Simulation summary

* orthorhombic Hf₃O₈Si [No. 65]: revPBE volume 11.8 Å³ per atom
* rhombohedral ordered Hg₀.₅Zn₀.₅S [No. 160]: Stillinger-Weber (force field) lowest optical phonon at the zone centre (negative if imaginary) 74.78 cm⁻¹
* hexagonal ReS₄Ti [No. 187], at 6 GPa: rev-vdW-DF2 change in volume -9.021 %
* GaSc3O6 [R3]: DFT-LDA energy of formation -3.44 eV per atom
* trigonal S [No. 152]: PBE+D3(BJ) volume 23.1 Å³ per atom [experimental value: S (Fddd): volume = 25.78 Å³/atom (diffraction)]
* cubic CuIn₄O₈Zn [No. 216]: DFT (PBE) density of states within about 0.4 eV of the Fermi level 0.256 states/eV per atom, spin polarisation near the Fermi level -77.58 %, largest spin moment on one atom 0.593 μB
* tetragonal Bi₂PbY [No. 123]: BLYP (remark: doubtful: it relaxed to a cell whose proportions differ from the given one's by over 8%; without LO-TO splitting) top optical phonon 80 cm⁻¹
* HfSSe, sheet, +1% biaxial strain in its plane: r2SCAN meta-GGA electron affinity 4.95 eV
* trigonal CSiSnZr [No. 156]: DFT (PBE) density 5.365 g/cm³, mean distance to the nearest neighbour 2.298 Å, lattice constant a 3.367 Å, lattice constant c 15.77 Å, mean distance from the Zr site to its first shell of neighbours 2.842 Å
* monoclinic HfPtSe₄ [No. 10]: TPSS (remark: doubtful: it includes the strain energy of another functional's geometry) energy of formation -0.77 eV per atom
* hexagonal GeSb2Te4 [R-3m]: rVV10 shear modulus (Hill average) 22.81 GPa, Young's modulus (Hill average) 56.49 GPa, elastic constant C11 76.36 GPa, elastic constant C12 18.33 GPa, elastic constant C13 23.88 GPa
* orthorhombic HfO₂ [No. 60]: PBE0 calculated band gap 7.20 eV [experimental value: HfO2 (P21/c): band gap = 5.9 eV]